Computed values

## Ta3Ti2C5 in C2/m
DFT (PBEsol) results
density of electronic states g(E) within roughly 0.2 eV on either side of the Fermi level: 0.300 states/eV per atom

## Ag1 Bi1 Br1 Ni1 in R3m, No. 160, at p = 4.5 GPa
DFT (PBE) results
volume per atom: 21.8 Å^3/atom

## HfCrAs4 in Cm
revPBE results
computed band gap Eg: 0.00 eV

## S2 Se2 V1 W1 in P3m1, No. 156
PBE+D3(BJ) results
volume per atom: 18.2 Å^3/atom

## C1 Ge1 Si2 in P3m1, No. 156, -2% biaxial strain parallel to (10-10)
DFT (PBE) results
volume per atom: 15.2 Å^3/atom

## Al2 O3 in Cmc21, No. 36
rigid-ion Morse (force field) results
volume per atom: 11.9 Å^3/atom
experiment: Al2 O3 (R-3c): volume = 8.47 Å³/atom (300 K, diffraction)

## Al2 Ir1 Rh1 in P4/mmm, No. 123, lattice fixed to that of RhCoAl2
DFT (PBEsol) results
density of electronic states g(E) within roughly 0.2 eV on either side of the Fermi level: 0.242 states/eV per atom
mean Fermi velocity ⟨vF⟩: 4.742 10⁵ m/s

## ordered PbS0.5Se0.5 in Amm2, No. 38
optB88-vdW results
volume per atom: 29.3 Å^3/atom

## beta-GaS, -2.25% (0001) biaxial strain, out-of-plane dimension fixed
DFT-LDA results
lowest optical-branch frequency at the BZ center (negative for an imaginary mode): 18.98 cm^-1

## Nb1 S3 Se5 W3 in Pm, No. 6
GFN1-xTB (tight binding) results
density of electronic states g(E) within roughly 0.4 eV on either side of the Fermi level: 0.297 states/eV per atom
G_Hill: 27.60 GPa
modulus of elasticity (Hill average): 71.23 GPa

## Ni1 Pd2 Pt5 Si8 in Pm, No. 6, uniaxial [010] strain of +2.4%, laterally clamped
DFT (PBE) results
average nearest-neighbor distance: 2.425 Å
shortest Pt–X distance (X in the first shell): 2.379 Å
longest center-to-vertex distance in the Pt coordination polyhedron: 2.980 Å

## Ba1 C2 in P6/mmm, No. 191
DFT (PBE) results
density of electronic states g(E) within roughly 0.2 eV on either side of the Fermi level: 0.256 states/eV per atom
mean Fermi velocity ⟨vF⟩: 7.948 10⁵ m/s

## SbBP2 in P3m1
r2SCAN+D4 results
density of electronic states g(E) within roughly 0.4 eV on either side of the Fermi level: 0.196 states/eV per atom

## Fe3In2 in R-3m
PET-OMat-S (machine-learned potential) results
bulk modulus B: 85 GPa

## ordered Sn0.125Si0.875C in P3m1, No. 156
DFT (PBE) results
formation energy per atom: -0.06 eV per atom

## wurtzite InN, +1% biaxial strain parallel to (10-10)
DFT (PBEsol) results
c-axis length: 5.773 Å
ρ: 6.827 g/cm³
average nearest-neighbor distance: 2.162 Å
shortest N–X distance (X in the first shell): 2.162 Å
longest center-to-vertex distance in the N coordination polyhedron: 2.176 Å
(10-10) out-of-plane strain: -0.902 %
experiment: unstrained InN (hexagonal, P63mc): density = 6.88 g/cm³ (298 K); unstrained InN (wurtzite, P63mc): a = 3.54, c = 5.74 Å

## Se1 Ti1 in P63/mmc, No. 194, +2.4% biaxial strain parallel to (0001)
WC results
computed band gap Eg: 0.00 eV

## Ge1 Si1 Ta1 in I4mm, No. 107, uniaxial [110] strain of +2%, laterally clamped
r2SCAN meta-GGA results
electronic density of states at the Fermi level N(EF): 0.267 states/eV per atom
mean Fermi velocity ⟨vF⟩: 8.338 10⁵ m/s
strain energy: 7.325 meV per atom
uniaxial stress (tension positive): 7.431 GPa

## Ni1 Se2 in Pa-3, No. 205, -1.5% biaxial strain parallel to (111)
PET-OMat-S (machine-learned potential) results
strain energy: 3.181 meV per atom
mean biaxial stress (tension positive): -1.976 GPa

## Co2 Ir1 Rh1 in R-3m, No. 166, shear strain of +0.75% between the [0001] and [1-100] directions
SevenNet-0 (machine-learned potential) results
strain energy: 0.116 meV per atom
τ_shear: 0.398 GPa

## AlNi in R-3m
AM05 results
density of electronic states g(E) within roughly 0.2 eV on either side of the Fermi level: 0.406 states/eV per atom
mean Fermi velocity ⟨vF⟩: 6.223 10⁵ m/s

## Mo1 Te2, freestanding sheet, +1.6% in-plane uniaxial strain perpendicular to the shortest lattice vector
DFT (PBE) results
computed min. direct gap: 1.038 eV

## L12 NiAu3 in Pm-3m, +3% uniaxial strain along [110]
MACE-MPA-0 (machine-learned potential) results
volume per atom: 16.5 Å^3/atom

## Rb2PbO3 in Cmcm, +1.6% uniaxial strain along [100], other dimensions held
DFT (PBEsol) results
strain energy: 0.868 meV per atom
uniaxial stress (tension positive): 1.069 GPa

## Al4 Ba1 in I4/mmm, No. 139, +3% biaxial strain parallel to (001)
r2SCAN meta-GGA results
(001) out-of-plane strain: -1.939 %

## Cu1 P2 in P21/c, No. 14, +0.8% strain applied along the [010] axis
DFT (PBEsol) results
remark: doubtful
hole eff. mass (directional harmonic avg.): 0.442 mₑ

## Au5 Ca1 in F-43m, No. 216, -3% biaxial strain parallel to (111)
CHGNet 0.3.0 (machine-learned potential) results
strain energy: 11.65 meV per atom
mean biaxial stress (tension positive): -3.510 GPa

## Y2TaNbO8 in C2, -2.4% biaxial strain in the (010) plane
DFT (PBE) results
remark: doubtful
average electron effective mass: 1.88 mₑ

## ordered Ge0.75Si0.25 in P-6m2, No. 187, -1% strain applied along the [0001] axis
r2SCAN meta-GGA results
a: 3.955 Å
c-axis length: 12.91 Å
ρ: 4.670 g/cm³
average nearest-neighbor distance: 2.406 Å
shortest Si–X distance (X in the first shell): 2.353 Å
longest center-to-vertex distance in the Si coordination polyhedron: 2.412 Å

## BaCoFeAs2 in I-4m2, -1% biaxial strain in the (001) plane
DFT (PBE) results
volume per atom: 19.6 Å^3/atom

## O6 Si2 Sn1 in C2, No. 5, +1.2% biaxial strain parallel to (100)
rigid-ion Morse (force field) results
remark: doubtful: it relaxed to a cell whose proportions differ from the given one's by over 8%
strain energy: 0.602 meV per atom
mean biaxial stress (tension positive): 0.533 GPa

## Ge1 Hf1 O8 Si1 Sn1 in I-4m2, No. 119
DFT (PBEsol) results
average electron effective mass: 0.39 mₑ